Simulation summary

[rSCAN] cubic Ni (space group Im3̄m, No. 229): magnetization M = 0.60 μB/atom [lab value: Ni (bcc, Im-3m): saturation moment per atom = 0.52 μB (film, grown on GaAs(100), thickness up to 3.5 nm)]
[PBEsol] tetragonal Na₂Mn₂AsSb (space group P4mm, No. 99), -2.25% biaxial strain in the (001) plane, other dimensions held: magnetization M = 0.00 μB/atom
[PBEsol] spinel V₃O₄, -1.2% biaxial strain in the (001) plane: magnetization M = 0.93 μB/atom
[PBE] monoclinic V₃Se₄ (space group C2/m, No. 12), spins ferromagnetic: magnetization M = 0.28 μB/atom
[rVV10] rhombohedral CrCl₃, -0.75% uniaxial strain along [11-20]: magnetization M = 0.75 μB/atom [lab value: unstrained CrCl3 (R-3): saturation moment per atom = 0.72 μB (in a saturating field, magnetometry)]
[PBE] Al5Co2MnNi2 (space group P4/mmm): magnetization M = 0.16 μB/atom
[PBE] Al2MnNi (space group P4/mmm), -3% biaxial strain in the (100) plane: magnetization M = 0.53 μB/atom [lab value: unstrained Ni0.5Mn0.5Al (alloy, Pm-3m): saturation moment per atom = 0.385 μB (4 K, vibrating sample magnetometry)]
[vdW-DF] cubic MoCd₆ (space group Fm3̄m, No. 225): magnetization M = 0.02 μB/atom